HSE06@PBE gives SrC2N2Se2 (space group C2/c) (using the SrC2N2S2 cell parameters) a calculated E_gap of 4.33 eV.
DFT (PBEsol) gives MnFe3Ni12 (space group P4/mmm) (+1.6% biaxial strain in the (001) plane, other dimensions held) a density of electronic states g(E) within roughly 0.4 eV on either side of the Fermi level of 0.849 states/eV per atom, a DOS spin polarization near E_F of -41.23 %, a maximum local spin moment of 3.215 Bohr magnetons, a strain-induced change in total energy of 7.896 meV/atom and an average in-plane stress (σ_xx + σ_yy)/2 (tensile > 0) of 7.112 GPa.
HSE06 hybrid DFT gives a nanosheet of GeBi2Te4 a calculated lowest direct bandgap of 0.869 eV.
MACE-MPA-0 (machine-learned potential) predicts that LaAuTi2O6 (space group P4/mmm) (remark: without LO-TO splitting) has a maximum zone-center phonon frequency (no LO-TO splitting) of 685 cm⁻¹.
DFT-LDA gives AuSbTe2 (space group R3m) (-1.5% biaxial strain in the (0001) plane, other dimensions held) a density of electronic states g(E) within roughly 0.2 eV on either side of the Fermi level of 0.537 states/eV per atom and a ⟨v_F⟩ of 9.147 10⁵ m/s.
r2SCAN meta-GGA gives InGaTe2 (space group I222) (at 4 GPa) a length of lattice vector a of 6.816 Å, a b of 7.990 Å, a c-axis lattice parameter of 8.043 Å, a density ρ of 6.668 g cm⁻³, an average nearest-neighbor distance of 2.830 Å and a shortest interatomic distance involving Ga of 2.639 Å.
DFT (PBE) gives NaLaZr2O6 (space group Imm2) (+3.6% biaxial strain in the (001) plane) a calculated lowest direct bandgap of 3.650 eV.
DFT (PBEsol) gives HfSn2O6 (space group P-3m1) a calculated E_gap of 1.49 eV.
r2SCAN meta-GGA gives MgS2 (space group C2/m) a volume of 20.4 Å3/atom.
DFT (PBEsol) gives BaAlGe (space group P-6m2) (+2.25% biaxial strain in the (0001) plane, other dimensions held) a density of electronic states g(E) within roughly 0.2 eV on either side of the Fermi level of 0.575 states/eV per atom, a ⟨v_F⟩ of 4.637 10⁵ m/s, a strain-induced change in total energy of 11.16 meV/atom and an average in-plane stress (σ_xx + σ_yy)/2 (tensile > 0) of 2.636 GPa.
PBE+U predicts that Er2Eu3Ga3 (space group P63/mcm) has an E_form of -0.35 eV/atom.
DFT (PBEsol) gives CdZnW2O8 (space group P2) a smallest first-neighbour distance of cadmium of 2.184 Å and a maximum distance from Cd to its first-shell neighbors of 2.334 Å.
HSE06 hybrid DFT predicts that K2Li8NbVO10 (space group P1) has a calculated E_gap of 3.80 eV.
HSE06 hybrid DFT predicts that a nanosheet of PtO2 has a conduction band minimum below the vacuum level of 4.96 eV.
GFN1-xTB (tight binding) gives wurtzite BP (space group P63mc) (+2% (0001) biaxial strain) a strain-induced change in total energy of 12.21 meV/atom and an average in-plane stress (σ_xx + σ_yy)/2 (tensile > 0) of 7.848 GPa.
DFT (PBE) gives zincite (ZnO) (+2% axial strain along [0001] at fixed cross-section) (remark: without LO-TO splitting) a maximum zone-center phonon frequency (no LO-TO splitting) of 497 cm⁻¹. Measurements on ZnO (P63mc) find a highest zone-centre phonon of 552 cm⁻¹ (the silent B1 mode, at 10 K, by inelastic neutron scattering, on a single crystal).
optB86b-vdW gives Ga3N2As (space group P3m1) a density of electronic states g(E) within roughly 0.2 eV on either side of the Fermi level of 0.112 states/eV per atom.
optB88-vdW predicts that Ag2PdSn (space group F-43m) (using the Ag2NiSn cell parameters) has a density of electronic states g(E) within roughly 0.2 eV on either side of the Fermi level of 0.301 states/eV per atom and a ⟨v_F⟩ of 10.97 10⁵ m/s.
r2SCAN+SOC gives PbGe3 (space group P3m1) (remark: doubtful: it includes the strain energy of another functional's geometry) an E_form of 0.20 eV/atom.
DFT (PBEsol) predicts that Ti3SeS2 (space group Cm) (+0.8% uniaxial strain along [100]) has a strain-induced change in total energy of 0.886 meV/atom and an applied uniaxial stress (σ > 0 for tension) of 2.361 GPa.
DFT (PBE) gives ordered Cd0.25Zn0.75Se (space group Pmm2) (+1.2% (100) biaxial strain) a length of lattice vector a of 4.087 Å, a b of 8.386 Å, a c-axis lattice parameter of 5.931 Å, a density ρ of 5.101 g cm⁻³, an average nearest-neighbor distance of 2.523 Å and a smallest first-neighbour distance of zinc of 2.499 Å.
DFT (PBEsol) predicts that ordered Sc0.8In0.2N (space group C2/m) (-1% uniaxial deformation along [100]) has a calculated E_gap of 0.64 eV.
LDA (VWN) predicts that IrZn (space group P63/mmc) (using the IrSn cell parameters) (remark: doubtful) has a density of electronic states g(E) within roughly 0.2 eV on either side of the Fermi level of 1.443 states/eV per atom and a ⟨v_F⟩ of 2.962 10⁵ m/s.
DFT (PBEsol) predicts that Mn2FePtNi4 (space group Pmm2) (+1.5% (010) biaxial strain) has a maximum distance from Fe to its first-shell neighbors of 2.625 Å and a (010) out-of-plane strain of -1.781 %.
DFT (PBEsol) predicts that ordered Hf0.5Zr0.5Si (space group Pmc21) has a density ρ of 7.968 g cm⁻³ and an average nearest-neighbor distance of 2.579 Å.
DFT (PBE) predicts that wurtzite MgTe has a density ρ of 3.659 g cm⁻³, an average nearest-neighbor distance of 2.817 Å, a length of lattice vector a of 4.607 Å, a c-axis lattice parameter of 7.499 Å and a Te-site bond length averaged over the 4 nearest neighbours of 2.818 Å. Measurements on it find a density of 3.85 g/cm³ (wurtzite) and a = 4.529 Å (wurtzite).
CHGNet 0.3.0 (machine-learned potential) predicts that TaNb4VN6 (space group P-6) (+2% uniaxial deformation along [1-100]) has a volume of 11.3 Å3/atom.
r2SCAN meta-GGA gives BaBeSe2 (space group P3m1) a calculated lowest direct bandgap of 1.975 eV.
rev-vdW-DF2 gives Bi3SbTe6 (space group R3m) (ε_biax = -1.5% in the (0001) plane, all other strains zero) a strain-induced change in total energy of 4.812 meV/atom and an average in-plane stress (σ_xx + σ_yy)/2 (tensile > 0) of -1.405 GPa.
AM05 predicts that ZrTi3NbN5 (space group I4mm) has a density of electronic states g(E) within roughly 0.2 eV on either side of the Fermi level of 0.407 states/eV per atom.
DFT-LDA gives TaNbO5 (space group Pm) (under 4 GPa) a relative volume variation of -1.899 %.
PET-OMat-S (machine-learned potential) gives SnSi11 (space group R3) a bulk modulus of 80 GPa.